## CrRh4Al3 in Pmmm
r²SCAN results
G-modulus: 102 GPa
elastic modulus: 263 GPa
ν: 0.29
crystallographic density D$_{x}$: 8.44 g cm⁻³
B: 208 GPa
A$_{U}$: 0.32

## ZrCuSiAs-type LaZnAsO in P4/nmm
r²SCAN results
magnitude of e²qQ/h at the Zn site: 2.22 MHz
frequency of the uppermost Zn NQR line: 0.665 MHz
principal component of the electric field gradient at the arsenic site: -0.64 ×10²¹ V/m²
EFG asymmetry (As): 0.00
magnitude of e²qQ/h at the As site: 4.78 MHz
frequency of the uppermost As NQR line: 2.39 MHz

## NpHfSe4 in Imma
r2SCAN+rVV10 results
conduction-band effective mass along b: 4.2 m_0
m$_{e}$*[001]: 7.2 m_0
electron effective mass along [100]: 15 m_0

## ZnCaSrP$_{2}$ in Cmc2$_{1}$
GW (G0W0@r2SCAN) results
calculated bandgap energy: 1.86 eV

## Sn$_{3}$Cu$_{2}$La$_{3}$ in Cmcm
r²SCAN results
per-atom electron population of the occupied Sn(5s) states: 1.4
DOS-weighted average of E − E$_{F}$ over occupied Sn 5s states: -7.37 eV
per-atom electron population of the occupied Sn(5p) states: 3.0
DOS-weighted average of E − E$_{F}$ over occupied Sn 5p states: -2.13 eV

## AgLa$_{2}$NaSe$_{4}$ in P2/m
r2SCAN+rVV10 results
electron DOS effective mass: 1.2 m_0
effective density of states in the conduction band at room temperature: 3.5e+19 cm⁻³
energy distance from the lowest conduction band to the next: 0.02 eV
valence-band hole effective mass: 0.64 m_0
density of states effective mass of holes: 2.3 m_0
effective density of states for holes at room temperature: 8.9e+19 cm⁻³

## NaBN2H6 in P21/c
r²SCAN results
hole effective mass along [010]: 8.4 m_0
m* of holes at 7° from the c-axis: 9.2 m_0
hole eff. mass (7° from bc-plane normal): 15 m_0

## Fe$_{3}$Hf$_{5}$ in P4/mmm
r²SCAN results
spin contribution to the total magnetic moment with SOC: 3.99 μB per formula unit

## Cs$_{2}$TeS$_{2}$ in Cmc2$_{1}$
r2SCAN+rVV10 results
mean energy of the filled sulfur 3p states measured from the valence band edge: -2.04 eV

## Mo2Co3Si in P63/mmc
r²SCAN results
average atomic basin volume of molybdenum from Bader analysis: 13.7 Å3
average atomic basin volume of cobalt from Bader analysis: 11.0 Å3
average atomic basin volume of silicon from Bader analysis: 11.1 Å3

## ZnPd$_{9}$Mg$_{2}$ in P4/mmm
r²SCAN results
remark: metallic, and in good metals electrons carry most of the heat
bulk-to-shear modulus ratio: 3.79
speed of longitudinal sound waves: 4.54 km/s
transverse elastic wave velocity v$_{t}$: 2.01 km/s
Debye-averaged speed of sound: 2.26 km/s
Debye temperature T$_{D}$: 274 K
κ$_{min}$: 0.78 W/m·K

## Cu$_{2}$Pd$_{5}$Th in I4/mmm
r²SCAN results
avg. Bader charge (Th): 1.81 e
avg. Bader charge (Pd): -0.44 e
avg. Bader charge (Cu): 0.20 e

## AlLuCO in P6$_{3}$mc
r2SCAN shifted to the HSE06 gap results
n(E ⊥ c) at 589 nm: 2.75
refractive index at 589 nm for light polarized along c: 2.46

## GaZnHfMg in Pmmm
r²SCAN results
average atomic basin volume of magnesium from Bader analysis: 6.0 Å3
average atomic basin volume of hafnium from Bader analysis: 17.7 Å3
average atomic basin volume of zinc from Bader analysis: 21.6 Å3
average atomic basin volume of gallium from Bader analysis: 24.0 Å3

## Ba2Au3InSb4 in P-4m2
r2SCAN+rVV10 results
absorption cross section per unit volume of a small sphere in water from 400 to 700 nm: 15 μm²/μm³
absorption cross section per unit volume of a small sphere in water from 700 to 1350 nm: 6.0 μm²/μm³

## CuK$_{2}$Cs$_{3}$Sb$_{2}$ in R$\bar{3}$m
r2SCAN+rVV10 results
E$_{f}$: -0.53 eV per atom

## Al$_{2}$Au$_{2}$Dy in P4/nmm
r²SCAN results
C11: 166 GPa
C12: 73.5 GPa
C13: 96.9 GPa
C33: 165 GPa
C44: 43.8 GPa
C66: 33.6 GPa

## Fe$_{3}$AgCs$_{2}$F$_{12}$ in P$\bar{1}$
HSE06 results
calculated bandgap energy: 3.01 eV

## Pt$_{4}$PbSr$_{4}$O$_{11}$ in P$\bar{1}$
r²SCAN results
bulk-to-shear modulus ratio: 2.06
speed of longitudinal sound waves: 4.25 km/s
transverse elastic wave velocity v$_{t}$: 2.31 km/s
Debye-averaged speed of sound: 2.57 km/s
Debye temperature T$_{D}$: 315 K
κ$_{min}$: 0.83 W/m·K

## NdCeN$_{2}$ in R$\bar{3}$m
r²SCAN results
DOS at E$_{F}$: 0.52 per eV per atom

## YbP$_{2}$N$_{4}$ in Cc
r²SCAN results
minimum P–N interatomic distance: 1.62 Å
minimum Yb–N interatomic distance: 2.36 Å

## CuPt$_{4}$Ni$_{4}$ in I4/mmm
r²SCAN results
maximum ρλ over the transport axes: 9.14 ×10⁻¹⁶ Ω m²
charge-current spin polarization P$_{j}$: 49 %

## chrysoberyl (beryllium aluminate)
HSE06 results
calculated direct gap E$_{g}$^dir: 8.33 eV
calculated band gap in the presence of spin-orbit coupling: 8.33 eV
measured: band gap 9.0 eV (single crystal, 300 K, estimate from VUV reflection and luminescence excitation spectra)

## ZnHgGeS$_{4}$ in I$\bar{4}$
r²SCAN results
minimum Ge–S interatomic distance: 2.24 Å
minimum Zn–S interatomic distance: 2.36 Å
minimum Hg–S interatomic distance: 2.55 Å